Simulation summary

RaSi4O9 [P321] / HSE / theoretical smallest direct gap: 6.29 eV / crystallographic density Dx: 4.77 g/cm3 / formation energy with respect to competing phases: 52 meV per atom
Sr₂Mg₂CrH₈ [R-3m] / HSE / theoretical smallest direct gap: 0.97 eV / theoretical band-gap energy (incl. SOC): 0.90 eV
Ba₂AlTaO₆ [Fm-3m] / HSE / theoretical smallest direct gap: 5.23 eV / theoretical band-gap energy (incl. SOC): 5.14 eV / crystallographic density Dx: 7.62 g/cm3 / formation energy with respect to competing phases: 18 meV per atom
TaO(PO₄) [Cc] / r²SCAN / theoretical smallest direct gap: 4.21 eV
KTe₂O₆ [C2/m] / HSE / theoretical smallest direct gap: 2.74 eV
ScOF [R-3m] / HSE / theoretical smallest direct gap: 6.31 eV
Al₂BiSb [I-42d] / HSE / theoretical smallest direct gap: 1.27 eV
KBeBAs₂ [I-4m2] / HSE / theoretical smallest direct gap: 0.32 eV
MgBeSe₂ [I-42d] / HSE / theoretical smallest direct gap: 3.65 eV / theoretical band-gap energy (incl. SOC): 3.52 eV
Na₂PdV₂O₇ [C2/c] / HSE / theoretical smallest direct gap: 2.59 eV / theoretical band-gap energy (incl. SOC): 2.58 eV
rock-salt MgSe / HSE / theoretical smallest direct gap: 3.59 eV / theoretical band-gap energy (incl. SOC): 2.52 eV; vs measured: MgSe (zinc blende, F-43m): band gap = 4.05 eV (300 K)
WO₂ [P-6m2] / HSE / theoretical smallest direct gap: 2.45 eV / theoretical band-gap energy (incl. SOC): 1.70 eV
MoB₂S₄ [P-6m2] / HSE / theoretical smallest direct gap: 2.52 eV
LiTa₃O₈ [C2/c] / HSE / theoretical smallest direct gap: 5.08 eV
K₃Na₂AlGe₂S₈ [P-1] / HSE / theoretical smallest direct gap: 3.75 eV
CaCdHf2O6 [R3] / HSE / theoretical smallest direct gap: 5.40 eV
LiAl₃Sb₂Te₂ [P-4m2] / HSE / theoretical smallest direct gap: 2.04 eV / theoretical band-gap energy (incl. SOC): 1.78 eV
Th₃PoO₈ [Pm-3m] / HSE / theoretical smallest direct gap: 4.82 eV / crystallographic density Dx: 10.07 g/cm3 / formation energy with respect to competing phases: 46 meV per atom
Cu₂B₂Se₃S [C2] / HSE / theoretical smallest direct gap: 2.36 eV / crystallographic density Dx: 5.34 g/cm3 / formation energy with respect to competing phases: 6 meV per atom
ZrTiO₄ [P2₁] / HSE / theoretical smallest direct gap: 4.18 eV; vs measured: ZrTiO4 (alloy, Pbcn): band gap = 3.65 eV (diffuse reflectance at room temperature)
Li₄Al₂Ti₅Nb₄O₂₅ [P1] / HSE / theoretical smallest direct gap: 3.79 eV
rhombohedral BaCeO₃ [R-3c] / r2SCANh / theoretical smallest direct gap: 3.63 eV / theoretical band-gap energy (incl. SOC): 3.35 eV / crystallographic density Dx: 6.34 g/cm3 / formation energy with respect to competing phases: -38 meV per atom; vs measured: BaCeO3 (Pnma): optical gap = 3.1 eV (powder, onset of absorption edge, air-annealed, optical transmission); BaCeO3 (perovskite, Pnma): band gap = 3.2 eV; BaCeO3 (tetragonal perovskite): density = 6.363 g/cm³ (theoretical density)
BeCdGe₂P₄ [I-4] / HSE / theoretical smallest direct gap: 2.01 eV / crystallographic density Dx: 4.08 g/cm3 / formation energy with respect to competing phases: 46 meV per atom
Sm₃VO₇ [P2₁/c] / HSE (remark: 4f levels left out) / theoretical smallest direct gap: 3.63 eV
Cs₃KSnO₄ [P2₁/c] / HSE / theoretical smallest direct gap: 4.05 eV / theoretical band-gap energy (incl. SOC): 4.02 eV
Ca₂FeOsO₆ [R32] / r2SCAN+U / theoretical smallest direct gap: 1.32 eV / theoretical band-gap energy (incl. SOC): 0.98 eV; vs measured: Ca2FeOsO6 (P21/c): band gap = 1.2 eV
HfAl₄C₄ [P6₃mc] / HSE / theoretical smallest direct gap: 1.40 eV
In5As3P2 [C2] / HSE / theoretical smallest direct gap: 0.81 eV; vs measured: In5As3P2 (alloy, F-43m): band gap = 0.79 eV (film, 77 K, photoluminescence)
KYTe₄ [P4/nbm] / HSE / theoretical smallest direct gap: 1.61 eV
HgZnTe₂ [R3m] / HSE / theoretical smallest direct gap: 0.77 eV / crystallographic density Dx: 6.74 g/cm3 / formation energy with respect to competing phases: 19 meV per atom
KYSnS4 [P-1] / HSEsol / theoretical smallest direct gap: 2.70 eV / theoretical band-gap energy (incl. SOC): 2.52 eV / crystallographic density Dx: 3.24 g/cm3 / formation energy with respect to competing phases: 16 meV per atom
chalcopyrite-type AgFeS₂ / HSE / theoretical smallest direct gap: 2.12 eV / theoretical band-gap energy (incl. SOC): 1.87 eV; vs measured: AgFeS2 (I-42d): band gap = 0.88 eV (nanostructure, optical measurements on nanowire ensembles)